Simulation summary

formula; symmetry; case; experiment; theory; remark; volume [Å³/atom]
MgGeSe3; R-3, #148; -; -; MACE-MPA-0 (machine-learned potential); -; 23.3
MgIrCuGa; F-43m, #216; -; -; revTPSS; -; 13.9
TaRh; P4/mmm, #123; -; -; DFT-PBEsol; -; 15.4
MgMo2Pt3; P4/mmm, #123; -; -; MS-B86bl; -; 15.1
ordered Hf0.5Ti1.5Zr2N; Fmmm, #69; -; -; PET-MAD-S 1.6 (machine-learned potential); -; 16.9
KCuSe; P-6m2, #187; -; KCuSe (P63/mmc): volume = 24.06 Å³/atom (diffraction); DFT-HSE06; -; 24.7
BaYPd2Al4; Amm2; -; -; PET-OMAD-S (machine-learned potential); -; 21.0
ordered PbGe0.25Sn0.75; Cmm2, #35; uniaxial strain ∥ [001]: +3.6%; -; PET-MAD-S 1.6 (machine-learned potential); -; 37.1
SnGe2S6; C2/c; -; -; AM05; -; 25.8
Mg4ZnCdS6; C2/m, #12; -; -; vdW-DF2; -; 19.3
AuPdSn; F-43m, #216; -; -; PET-OMAD-S (machine-learned potential); -; 20.4
ordered RhCd0.5Hg1.5; Cmmm, #65; uniaxial strain ∥ [010]: -1.5%; -; SOGGA11; -; 18.5
MgPt2Ga; I4/mmm, #139; -; -; TPSS; -; 15.1
Sc3AlN4; I4/mmm; at 2.5 GPa; -; DFT-PBEsol; -; 10.5
rhombohedral LaGaO3; R-3c; -; volume = 11.91 Å³/atom (diffraction); WC; -; 11.9
Hf3ZrCN3; Pm-3m, #221; -; -; DFT (LDA); -; 11.4
ordered Mg0.5Zn0.5O; Pmn2_1, #31; -0.8% biaxial strain parallel to (001); -; optPBE-vdW; -; 12.8
LaAgZnAl2; I-4m2; -; -; BLYP; -; 22.2
RuB; P-6m2; -1% biaxial strain in the (10-10) plane; -; AM05; -; 9.7
ordered Ga2Sb0.5As0.5Bi; I-4, #82; -; -; MACE-MPA-0 (machine-learned potential); -; 29.6
Hf2Pt2Se7Te; P3m1; -; -; r2SCAN+rVV10; -; 24.2
Rb2PdF3Br; Amm2, #38; -; -; r2SCAN0; -; 22.4
Cd3InGa2P3Se3; Cm, #8; -; -; DFT-HSE06; -; 25.1
CsBrF6; R-3m; +2.25% biaxial strain in the (11-20) plane; unstrained CsBrF6 (R-3): volume = 17.48 Å³/atom (diffraction); DFT (LDA); -; 16.5
BaCuAs2; Cmcm, #63; -; -; DFT-r2SCAN; -; 22.8
AgCuCdGeSe2S2; C2, #5; -; -; DFT-r2SCAN; -; 22.9
FrAg3S2; P-3m1, #164; -; -; LDA+SOC; -; 28.4
AuCu3; R-3m, #166; -; AuCu3 (Pm-3m): volume = 13.08 Å³/atom (diffraction); DFT-HSE06; -; 13.4
ordered In0.375Ga0.625Se0.625S0.375; P3m1, #156; -; -; r2SCAN+D3(BJ); -; 25.2
ordered Sn0.5Ge0.5Se0.5Te0.5; P4mm, #99; -; -; HSE12s; doubtful: the cell's symmetry or starting geometry may have kept it from a lower structure; 28.0
ZrTi2O; Cmmm, #65; -; -; DFT-HSE06; -; 14.6
CaHfN2; I4_1/amd, #141; -; -; r2SCAN+rVV10; -; 12.8